Benchmark for half-Heusler ZrPdSn

### Density
| source | value | notes |
|---|---|---|
| experiment | 8.32 g/cm³ | AgAsMg type, powder, X-ray density |
| DFT-r2SCAN | 8.18 g/cm³ | calculated |
| r²SCANh | 8.24 g/cm³ | calculated |
| DFT-HSE06 | 8.25 g/cm³ | calculated |
| r²SCAN+rVV10 | 8.26 g/cm³ | calculated |
| vdW-DF3-opt2 | 8.24 g/cm³ | calculated |
| DFT-PBEsol | 8.363 g/cm³ | calculated |
| DFT-PBE | 8.05 g/cm³ | calculated |

### Lattice constant a
| source | value | notes |
|---|---|---|
| experiment | 6.321 Å | diffraction |
| DFT-PBE | 6.391 Å | calculated |
| DFT-PBEsol | 6.31 Å | calculated |
| DFT-r2SCAN | 6.361 Å | calculated |

### Volume
| source | value | notes |
|---|---|---|
| experiment | 21.05 Å³/atom | diffraction |
| PW91 | 21.8 Å³/atom | calculated |
| DFT-PBEsol | 20.93 Å³/atom | calculated |
| PET-MAD-S 1.6 (machine-learned potential) | 21.37 Å³/atom | calculated |
| DFT (LDA) | 20.33 Å³/atom | calculated |
| MACE-MPA-0 (machine-learned potential) | 21.76 Å³/atom | calculated |
| DFT-PBE | 21.75 Å³/atom | calculated |
| vdW-DF3-opt2 | 21.26 Å³/atom | calculated |
| DFT-HSE06 | 21.22 Å³/atom | calculated |
| PET-MAD-S 1.6+D3(BJ) (machine-learned potential) | 21.06 Å³/atom | calculated |
| PET-OMat-S (machine-learned potential) | 21.73 Å³/atom | calculated |
| DFT-r2SCAN | 21.41 Å³/atom | calculated |
| MACE-MPA-0+D3(BJ) (machine-learned potential) | 21.05 Å³/atom | calculated |
| SCAN0 | 20.92 Å³/atom | calculated |
| MS1 | 21.18 Å³/atom | calculated |